First-principles data

MnP-type FeAs (Pnma), +0.75% biaxial strain in the (100) plane by PBE → calculated band gap 0.00 eV; vs experiment: unstrained FeAs (Pnma): band gap = 0 eV (metallic, no gap)
tetragonal Bi2Sr2CdCu2O8 (I4/mmm) by LDA (VWN) (remark: doubtful) → density of states within about 0.4 eV of the Fermi level 0.170 states/eV per atom
monoclinic Pb2HfRuO6 (C2/m) by PBE → volume 13.3 Å³ per atom
cubic MnCoAgSn (F-43m), uniaxial [111] strain of +1.6%, laterally clamped by PBEsol → calculated band gap 0.00 eV
triclinic Na3V2NiO6 (P-1) by PBE+U → formation energy -2.10 eV per atom
tetragonal ScInN2 (P4/mmm), -1.5% uniaxial strain parallel to [100] by PET-MAD-S 1.6 (machine-learned potential) → volume 11.9 Å³ per atom
trigonal Cu2AsCl (P3m1) by HSEsol → calculated band gap 0.00 eV
ScYN2 (C2/m) by PBE (remark: doubtful: so small a gap may close between the k-points) → calculated band gap 0.09 eV
orthorhombic ZrPtSi2 (Pmn21), (010) biaxial strain, ε = -1.2% by PBE → density of states within about 0.2 eV of the Fermi level 0.259 states/eV per atom, energy relative to the unstrained cell 3.334 meV/atom, mean in-plane stress, positive in tension -2.861 GPa
orthorhombic InB3N4 (Pmm2) by vdW-DF (remark: doubtful: it includes the strain energy of another functional's geometry) → formation energy -0.23 eV per atom
trigonal Sb2PCl (P3m1) by LAK → calculated band gap 0.00 eV
trigonal Pd3CuSn4 (P-3m1), same cell size and shape as Au3CuSn4 by PET-OMat-S (machine-learned potential) (remark: without LO-TO splitting) → highest zone-center phonon 189 cm⁻¹